{"compound": "(110) gallium(III) phosphide surface", "system": "11.7 Å slab", "method": "PBEsol+SOC", "conduction band minimum below the vacuum level [eV]": 4.2, "experiment": "electron affinity = 3.45 eV (single crystal, (110) face, cleaved surface, approximate preliminary value, photoemission)"}
{"compound": "(010) ordered Si0.75Ge0.25 surface", "space_group": "Cc", "system": "6.7 Å layer with hydrogen surface passivation", "method": "revPBE", "conduction band minimum below the vacuum level [eV]": 3.5}
{"compound": "ordered Mg0.1Zn0.1Cd0.8Se", "space_group": "Pm", "method": "DFT-LDA", "effective mass of electrons [m_e]": 0.07}
{"compound": "Li3Ga2", "space_group": "R-3m", "system": "(0001) surface, 13.8 Å film", "method": "GGA-PBEsol", "surface energy per unit area [J/m²]": 2.0}
{"compound": "body-centered tetragonal zinc(II) oxide", "method": "HSE06@PBE", "computed direct band gap [eV]": 2.600, "experiment": "ZnO (P63mc): band gap = 3.37 eV (powder, 10 K, photoluminescence)"}
{"compound": "gold", "system": "Ag substitutional, 1/27 substitution", "method": "MACE-MPA-0 (machine-learned potential)", "substitution energy [eV]": -0.2}
{"compound": "TiMo3N4", "space_group": "P-6m2", "method": "r2SCAN meta-GGA", "remark": "doubtful: it includes the strain energy of another functional's geometry", "formation energy [eV atom⁻¹]": -0.8}
{"compound": "(110) Zn2PdAu surface", "space_group": "Fm-3m", "system": "6.6 Å slab", "method": "GGA-PBE", "average nearest-neighbour interatomic distance [Å]": 2.666, "slab thickness between the outermost nuclei [Å]": 4.576, "shortest nearest-neighbor distance [Å]": 2.595}
{"compound": "(100) zirconium dioxide surface", "space_group": "Pca21", "system": "5.3 Å slab", "method": "DFT-LDA", "remark": "doubtful: it includes the strain energy of another functional's geometry", "surface energy per unit area [J/m²]": 1.6, "experiment": "ZrO2 (monoclinic, P21/c): mean surface energy = 3.4 J/m² (surface enthalpy, anhydrous surface, averaged over facets, calorimetry on nanoparticles)"}
{"compound": "(11-20) AlIn2P2As surface", "space_group": "P3m1", "system": "8.3 Å slab", "method": "GGA-PBE", "IP [eV]": 5.3}
{"compound": "MoTaSe4", "system": "free-standing 2D crystal", "method": "GGA-PBEsol", "electron work function [eV]": 5.5}
{"compound": "Na4Br3F", "space_group": "Pm-3m", "method": "GGA-PBE", "ρ_calc [g/cc]": 2.946, "average nearest-neighbour interatomic distance [Å]": 2.912, "lattice constant a [Å]": 5.825, "average distance between F and its 6 nearest neighbours [Å]": 2.912, "average distance between Br and its 6 nearest neighbours [Å]": 2.912}
{"compound": "WMoS4", "space_group": "P-3m1", "system": "neutral W vacancy, 36-atom cell, from the pure elements", "method": "rVV10", "formation enthalpy [eV]": 5.2}
{"compound": "ordered W0.5Mo0.5Te1.5Se0.5", "system": "free-standing 2D crystal", "method": "GGA-PBEsol", "remark": "doubtful", "electron work function [eV]": 4.7}
{"compound": "(110) sodium hydride surface", "space_group": "Fm-3m", "system": "10.2 Å slab", "method": "DFT-LDA", "conduction band minimum below the vacuum level [eV]": 1.3}
{"compound": "TiPt3SSe7", "space_group": "Pm", "system": "P substituting for Se (site 2 of 7), 1 in 14", "method": "r2SCAN+D3(BJ)", "substitution energy [eV]": 0.6}
{"compound": "ordered In0.75Al0.25As0.5P0.25Sb0.25", "space_group": "Amm2", "method": "HSE06 hybrid DFT", "computed E_gap [eV]": 0.7}
{"compound": "(001) pyrite-type palladium diselenide surface", "system": "12.7 Å slab", "method": "GGA-PBEsol", "N(E) within ~0.2 eV of EF [states/eV per atom]": 0.464}
{"compound": "ordered Ge0.5Si0.5C", "space_group": "P3m1", "system": "neutral Si on the Ge site (site 1 of 2), in-plane strain: -1% biaxial, plane: (0001), cell size: 32 atoms, μi = μi(pure element)", "method": "DFT-LDA", "remark": "doubtful: it includes the strain energy of another functional's geometry", "formation enthalpy [eV]": -1.4}
{"compound": "nickel monoaluminide", "system": "(110) slab, approx. thickness 8 Å, Pt instead of the outermost Al", "method": "revPBE", "computed E_gap [eV]": 0.0}
{"compound": "ordered LiGeTa0.5Nb0.5O5", "space_group": "P21/m", "method": "GGA-PBE", "atomic volume [Å3/atom]": 13}
{"compound": "TiVSe2Te2", "space_group": "Pm", "system": "sheet, 1 layer", "method": "PBE+D3(BJ)", "cleavage energy [J/m²]": 0.6}
{"compound": "2H-molybdenum disulphide", "space_group": "P63/mmc", "system": "neutral Mo vacancy, 24-atom simulation cell, Mo-rich chemical potentials", "method": "PBE+D3(BJ)", "formation enthalpy [eV]": 6.9}
{"compound": "(100) ordered Si0.5Ge0.5O2 surface", "space_group": "Cmmm", "system": "9.2 Å slab", "method": "SevenNet-0 (machine-learned potential)", "surface energy per unit area [J/m²]": 1.1}